[DFT-HSE06] SbAs3Se6 (P21/m): theoretical minimum direct energy gap = 1.09 eV, bandgap calculated with spin–orbit coupling (SOC) = 0.92 eV, theoretical minimum direct band gap with spin-orbit coupling = 1.04 eV
[DFT-HSE06] monoclinic Cu₃SnP₄O₁₆ (Pm): theoretical minimum direct energy gap = 1.55 eV, bandgap calculated with spin–orbit coupling (SOC) = 1.44 eV
[DFT-HSE06] C10H16ClCuN4S2 (C2/c): theoretical minimum direct energy gap = 4.34 eV, bandgap calculated with spin–orbit coupling (SOC) = 4.25 eV
[DFT-r2SCAN] rhombohedral KLuSe₂O₈ (R-3): theoretical minimum direct energy gap = 4.69 eV
[DFT-HSE06] rhombohedral ZnCd₄F₁₀ (R-3m): theoretical minimum direct energy gap = 5.66 eV, bandgap calculated with spin–orbit coupling (SOC) = 4.97 eV
[DFT-r2SCAN] Hf3O3N2 (Cmc21): theoretical minimum direct energy gap = 3.81 eV, bandgap calculated with spin–orbit coupling (SOC) = 3.71 eV
[DFT-r2SCAN] monoclinic CuNdS₂ (P2₁/c) (remark: 4f levels left out): theoretical minimum direct energy gap = 1.38 eV
[DFT-HSE06] Ba2FeScO5 (Cmc21): theoretical minimum direct energy gap = 4.31 eV
[r2SCAN+rVV10] monoclinic NaICl₃ (C2/m): theoretical minimum direct energy gap = 1.45 eV, bandgap calculated with spin–orbit coupling (SOC) = 1.35 eV
[GW (G0W0 from r2SCAN)] monoclinic Mn₅O₈ (C2/m): theoretical minimum direct energy gap = 2.20 eV, bandgap calculated with spin–orbit coupling (SOC) = 2.05 eV, Z factor at the valence band edge = 0.68, Z(CBM) = 0.67
[DFT-HSE06] triclinic C₁₅H₁₄N₂O₂S (P-1): theoretical minimum direct energy gap = 3.12 eV, bandgap calculated with spin–orbit coupling (SOC) = 3.10 eV
[DFT-HSE06] La2TeO6 (P212121): theoretical minimum direct energy gap = 5.10 eV, bandgap calculated with spin–orbit coupling (SOC) = 5.01 eV, theoretical minimum direct band gap with spin-orbit coupling = 5.09 eV; vs experiment: band gap = 4.3 eV (powder, diffuse reflectance)